First-principles data

Ag2AlGaS4 (I-42m) was studied in r2SCAN, where its volume equals 21.3 Å³ per atom.
Within r²SCAN+D3(BJ), n-butane (C4H10) (at 4 GPa) (remark: doubtful) is found to have a hole mass (harmonic mean over directions) of 1.737 m_e.
Cs4CrSe4 (I-42m) was studied in MGGAC, where its net moment equals 0.22 μB per atom.
PtO (F-43m) was studied in HSE06 (remark: doubtful: it includes the strain energy of another functional's geometry), where its energy relative to the P42/m structure equals 1234 meV/atom.
Within r2SCAN, ZrTa5B6 (C2/m) (+2% biaxial strain in the (001) plane) is found to have a density of states within about 0.4 eV of the Fermi level of 0.193 states/eV per atom, an energy relative to the unstrained cell of 14.83 meV/atom and a mean in-plane stress, positive in tension of 9.299 GPa.
Ni3Pd6Sn2Bi (P3m1) was studied in SevenNet-l3i5 (machine-learned potential), where its lowest optical phonon at the zone centre (negative if imaginary) equals 15.06 cm⁻¹.
Within HSE06+BSE, RbScS2 (P6_3/mmc) is found to have a binding energy of the lowest direct exciton of 0.592 eV, an energy of the lowest bright exciton of 3.067 eV and a refractive index at 589 nm with excitons of 2.609.
CdCO3 (R-3c) (on the lattice of ZnCO3) was studied in PBEsol, where its hole mass (harmonic mean over directions) equals 1.401 m_e.
C11b Cr2Al (I4/mmm) was studied in LDA, where its volume equals 11.9 Å³ per atom.
Ta2W6NbCr (Amm2) was studied in MACE-MPA-0 (machine-learned potential), where its bulk modulus equals 316 GPa.
Sr3Pd (P6_322) was studied in HSE06 (remark: doubtful: the average over energy may be far from the value at the Fermi level itself, and can even change the other way), where its density of states within about 0.2 eV of the Fermi level equals 0.507 states/eV per atom.
Within PBEsol, Ti2RhCu3Al2 (P3m1) is found to have a volume of 14.1 Å³ per atom.
Tl2CdPbS4 (P4/nbm) was studied in HSE06, where its theoretical band gap equals 0.72 eV.
NaBaCdBi (P4/nmm) was studied in r2SCAN, where its energy of formation equals -0.47 eV per atom.
CuAsSe4 (C2/m) (+1.8% shear strain between [100] and [010]) was studied in BEEF-vdW, where its density of states within about 0.2 eV of the Fermi level equals 0.517 states/eV per atom.
NbMoPt6 (P4/mmm) was studied in LDA (VWN), where its density of states within about 0.2 eV of the Fermi level equals 1.330 states/eV per atom, its spin polarisation near the Fermi level equals 8.43 % and its largest spin moment on one atom equals 0.680 μB.
Within evGW0@r²SCAN, Cs2La2TeSe3 (P3m1) (+3% biaxial strain in the (11-20) plane, other dimensions held) is found to have a theoretical smallest direct gap of 3.497 eV.
Within HSEsol, Pd5Pt (P-62m) is found to have a theoretical band gap of 0.00 eV.
Within r2SCAN, Mg2Ga (Pnma) is found to have a volume of 19.7 Å³ per atom. When Mg2Ga (P-62c) is measured, the volume is 20.15 Å³/atom (diffraction).
Within rev-vdW-DF2, Pb2SeBr2 (R-3m) is found to have an elastic constant C13 of 14.28 GPa, an elastic constant C33 of 24.95 GPa, an elastic constant C44 of 10.37 GPa and a Poisson's ratio (Hill average) of 0.283.
Nb3MoCu2Al6 (P3m1) (+4.5% shear strain between [11-20] and [0001]) was studied in HSE06, where its density of states within about 0.4 eV of the Fermi level equals 0.235 states/eV per atom.
Within MACE-MPA-0 (machine-learned potential), Co3GaGe2 (P6/mmm) is found to have a shear modulus (Hill average) of 84.75 GPa, a Young's modulus (Hill average) of 215.6 GPa, an elastic constant C11 of 269.2 GPa, an elastic constant C12 of 108.7 GPa, an elastic constant C13 of 84.33 GPa and an elastic constant C33 of 324.4 GPa.
Ba3Pb5O8 (I4mm) was studied in SevenNet-l3i5 (machine-learned potential), where its energy of formation equals -1.58 eV per atom.
LiAgC2 (P-6m2) (+1.5% biaxial strain in the (0001) plane) was studied in MACE-MPA-0 (machine-learned potential), where its energy relative to the unstrained cell equals 2.927 meV/atom and its mean in-plane stress, positive in tension equals 1.686 GPa.
Within PBEsol+DMFT, SrCaCoMoO6 (P42/m) is found to have a largest lasting moment of a d shell in the paramagnet of 2.791 μB and a largest instantaneous moment of a d shell of 2.839 μB.
Within PET-MAD-S 1.6+D3(BJ) (machine-learned potential), C10H10Br6IN2P (C2/m) (at 2 GPa) is found to have a volume of 14.2 Å³ per atom.
C6N4 (P21/c) (at 2 GPa) was studied in HSE03, where its theoretical band gap equals 2.74 eV.
Within PET-MAD-S 1.6 (machine-learned potential), ordered Hg0.6Zn0.4S (R3m) is found to have a volume of 23.3 Å³ per atom.
Within PBEsol, ZrMnGaC (P-6m2) is found to have a volume of 13.5 Å³ per atom.
Within N12, SrLaFe2O5 (P4/mmm) (remark: doubtful) is found to have an energy of formation of -2.11 eV per atom.
Within SCAN, InSiP (R3m) is found to have a hole mass (harmonic mean over directions) of 0.243 m_e.
Within r2SCAN, In2PbFeCl6 (R-3) is found to have a net moment of 0.40 μB per atom.